Calculated properties

formula; space group; system; method; result; expt.
ScPb₃B₃; #160; -; DFT-PBEsol; "calculated density 7.298 g/cm³; mean nearest-neighbor separation 2.058 Å; lattice parameter a 9.275 Å; lattice parameter c 6.404 Å; average Pb-site bond length (3 nearest neighbors) 2.576 Å"; -
Cd₂Bi; #194; -; DFT-PBE; "calculated density 8.917 g/cm³; mean nearest-neighbor separation 3.098 Å; lattice parameter a 5.487 Å; lattice parameter c 6.196 Å; minimum nearest-neighbour distance for Bi 3.098 Å"; -
AgZn₅AlSn; #160; -; DFT-PBEsol; "calculated density 6.976 g/cm³; mean nearest-neighbor separation 2.598 Å; lattice parameter a 4.222 Å; lattice parameter c 26.85 Å; avg. 1NN shell distance (Zn site) 2.961 Å"; -
HfSiO₄ (hafnium silicate); #65; -; DFT-PBE; "calculated density 7.188 g/cm³; mean nearest-neighbor separation 1.863 Å; lattice parameter a 6.388 Å; lattice constant b 6.580 Å; lattice parameter c 2.974 Å; average Hf-site bond length (6 nearest neighbors) 2.074 Å"; HfSiO4 (hafnon, zircon type, I41/amd): density 6.976 g/cm³ (from X-ray cell)
TiMoC; #156; -; DFT-PBE; "calculated density 6.824 g/cm³; mean nearest-neighbor separation 2.119 Å; lattice parameter a 3.014 Å; lattice parameter c 4.820 Å; average Mo-site bond length (3 nearest neighbors) 2.125 Å"; -
LaTaO4; I-4m2; -; DFT-PBEsol; "calculated density 6.632 g/cm³; mean nearest-neighbor separation 2.034 Å; lattice parameter a 4.020 Å; lattice parameter c 11.89 Å; average La-site bond length (4 nearest neighbors) 2.246 Å"; -
diamond-cubic germanium; #227; at 2.5 GPa; DFT-PBE; "calculated density 5.222 g/cm³; mean nearest-neighbor separation 2.466 Å; minimum nearest-neighbour distance for Ge 2.466 Å"; Ge (fcc, Fd-3m) at ambient pressure: density 5.32 g/cm³ (293 K)
Cs₂PbSe₃; #12; at 1.5 GPa; DFT-PBEsol; "calculated density 5.631 g/cm³; mean nearest-neighbor separation 2.887 Å; shortest Pb nearest-neighbour distance 2.575 Å; distance from Pb to its farthest first-shell neighbor 2.727 Å; relative volume change -13.14 %"; -
MoZn₃; #221; -; DFT-PBE; "calculated density 8.415 g/cm³; mean nearest-neighbor separation 2.731 Å; lattice parameter a 3.863 Å; average Mo-site bond length (12 nearest neighbors) 2.731 Å"; -
Ru₅Co₃Ni₂; #65; -; DFT-PBE; "calculated density 10.78 g/cm³; mean nearest-neighbor separation 2.581 Å; lattice parameter a 3.676 Å; lattice constant b 18.40 Å; lattice parameter c 3.643 Å; average Ru-site bond length (12 nearest neighbors) 2.592 Å"; -
BaRu₂Sb₂S; #123; -; DFT-PBEsol; "calculated density 7.655 g/cm³; mean nearest-neighbor separation 2.606 Å; lattice parameter a 4.585 Å; lattice parameter c 6.345 Å; average Ru-site bond length (2 nearest neighbors) 2.293 Å"; -
Sr2AlTaO6; R-3; -; DFT-PBEsol; "calculated density 6.764 g/cm³; mean nearest-neighbor separation 2.079 Å; lattice parameter a 5.500 Å; lattice parameter c 13.47 Å; average Al-site bond length (6 nearest neighbors) 1.909 Å"; -
BaZrO₂; #160; -; DFT-PBE; "calculated density 5.151 g/cm³; mean nearest-neighbor separation 2.183 Å; lattice parameter a 3.745 Å; lattice parameter c 20.75 Å; average Zr-site bond length (4 nearest neighbors) 2.114 Å"; -
Nb (niobium); #225; -; DFT-PBE; "calculated density 8.241 g/cm³; mean nearest-neighbor separation 2.980 Å; lattice parameter a 4.215 Å; minimum nearest-neighbour distance for Nb 2.980 Å"; Nb (Im-3m): density 8.6 g/cm³ (wire)
Ag₂InAlO₄; #187; -; DFT-PBE; "calculated density 6.588 g/cm³; mean nearest-neighbor separation 2.081 Å; lattice parameter a 3.113 Å; lattice parameter c 25.31 Å; average In-site bond length (6 nearest neighbors) 2.152 Å"; -
Al₆P₂As₃Sb; #156; -; DFT-r2SCAN; "calculated density 4.300 g/cm³; mean nearest-neighbor separation 2.567 Å; lattice parameter a 3.680 Å; lattice parameter c 18.78 Å; avg. 1NN shell distance (Al site) 2.617 Å"; -
ordered Si₀.₅Sn₀.₅; #156; -; DFT-PBE; "calculated density 4.362 g/cm³; mean nearest-neighbor separation 2.589 Å; lattice parameter a 4.260 Å; lattice parameter c 10.67 Å; average Sn-site bond length (4 nearest neighbors) 2.693 Å"; -
La3Tl; Pm-3m; -1.2% biaxial strain in the (001) plane; DFT-r2SCAN; "calculated density 8.004 g/cm³; mean nearest-neighbor separation 3.541 Å; shortest Tl nearest-neighbour distance 3.541 Å; distance from Tl to its farthest first-shell neighbor 3.587 Å; εzz (z normal to the (001) plane) 1.352 %"; -
TiTa₂N₃; #139; -; DFT-PBEsol; "calculated density 12.31 g/cm³; mean nearest-neighbor separation 2.127 Å; lattice parameter a 3.064 Å; lattice parameter c 12.98 Å; average Ta-site bond length (6 nearest neighbors) 2.168 Å"; -
ordered In₀.₇₅Al₀.₂₅Sb; #8; Cm configuration, 33% heteroatomic pairs; DFT-r2SCAN; "calculated density 5.290 g/cm³; mean nearest-neighbor separation 2.763 Å; lattice parameter a 29.92 Å; lattice constant b 4.576 Å; lattice parameter c 7.901 Å; conventional unit cell angle β 94.96 deg"; -
SnWS₂Se₂; #156; -; r2SCAN+D3(BJ); "calculated density 6.780 g/cm³; mean nearest-neighbor separation 2.559 Å; lattice parameter a 3.429 Å; lattice parameter c 25.23 Å; average W-site bond length (6 nearest neighbors) 2.494 Å"; -
double perovskite barium lutetium tantalate; -; -; DFT-PBEsol; "calculated density 8.284 g/cm³; mean nearest-neighbor separation 2.204 Å; lattice parameter a 8.352 Å; average Lu-site bond length (6 nearest neighbors) 2.184 Å"; a = 8.376 Å (diffraction)
FeSi₂ (iron disilicide); #69; -; DFT-PBEsol; "calculated density 5.152 g/cm³; mean nearest-neighbor separation 2.384 Å; lattice parameter a 4.697 Å; lattice constant b 7.824 Å; lattice parameter c 7.858 Å; average Si-site bond length (15 nearest neighbors) 2.741 Å"; FeSi2 (Cmce): density 4.93 g/cm³ (298 K, pycnometric)
PtBi₂ (platinum dibismuthide); #157; -; DFT-PBEsol; "calculated density 13.28 g/cm³; mean nearest-neighbor separation 2.787 Å; lattice parameter a 6.567 Å; lattice parameter c 6.156 Å; minimum nearest-neighbour distance for Pt 2.745 Å"; "a = 6.571, c = 6.171 Å (trigonal layered, noncentrosymmetric P31m, single crystal, single-crystal X-ray diffraction); PtBi2 (pyrite, Pa-3): density 13.526 g/cm³ (298 K)"